DFT results

| Compound | Symmetry | Functional | B_0 [GPa] | measured |
|---|---|---|---|---|
| potassium cadmium mercury antimonide (K₂CdHgSb₂) | P6̄m2 | PET-MAD-S 1.6 (machine-learned potential) | 25 | - |
| Sc-Ir-Sn compound ScIrSn | F4̄3m | rev-vdW-DF2 | 122 | - |
| Ag2SnSSe2 | Cmc21 | optPBE-vdW | 40 | - |
| Cu2Al2S3Te | C2 | DFT (LDA) | 86 | - |
| Mg-Zr-Au-Ag compound MgZrAuAg | F4̄3m | DFT (PBEsol) | 117 | - |
| L12 AlTi₃ | - | PET-OMAD-S (machine-learned potential) | 104 | AlTi3 (P63/mmc): bulk modulus = 113 GPa |
| ZrRb₂Cl₄Br₂ | I4/m | PET-OMat-S+D3(BJ) (machine-learned potential) | 13 | - |
| tantalum ruthenium arsenide (TaRuAs) | F4̄3m | DFT (PBEsol) | 209 | - |
| Ta-Rh-Al compound TaRh₂Al | P4/mmm | DFT (r2SCAN) | 237 | - |
| RbLaO2 | P63/mmc | DFT (PBEsol) | 71 | - |
| Ni-Pd-Cu compound Ni₅PdCu₂ | I4/mmm | PET-OMat-S (machine-learned potential) | 181 | - |
| CdMnSr₂O₂Se₂ | Cm | PET-OMat-S (machine-learned potential) | 51 | - |